Computed values

SOGGA predicts that Pb3SnS2Se2 (Pmm2) (+1.5% uniaxial strain along [100], other dimensions held) has an energy relative to the unstrained cell of 1.648 meV/atom and a uniaxial stress, positive in tension of 1.387 GPa.

PBEsol predicts that Nd2MnReSn2 (P-4m2) (1.5 GPa) (remark: doubtful) has a net magnetic moment of 1.58 μB per atom.

PBEsol+DMFT predicts that Nb2CuCS2 (P3m1) has a largest lasting moment of a d shell in the paramagnet of 0.052 μB, a largest instantaneous moment of a d shell of 1.673 μB and a mass enhancement of the quasiparticles of 1.066.

MS0 predicts that LiAu4Sn (F-43m) (remark: doubtful: it includes the strain energy of another functional's geometry) has a formation energy of -0.22 eV per atom.

PBEsol predicts that HfWV2Si4 (Pmm2) has an elastic Debye temperature of 346.5 K.

AM05 predicts that GaAlAs2 (P-4m2) (shear strain of +1.8% between the [100] and [001] directions) has a hole mass (harmonic mean over directions) of 0.164 m_e, an energy relative to the unstrained cell of 1.230 meV/atom and a shear stress of 0.956 GPa.

Experimentally, Sr2Zn2As3 (C2/m) has a volume of 23.86 Å³/atom (173 K, diffraction). r²SCAN predicts that Sr2Zn2As3 (C2/m) has a volume of 24.0 Å³ per atom.

HSE06 predicts that Ba2HfNbO6 (Fm-3m) (+1% (111) biaxial strain) has a calculated band gap of 0.00 eV.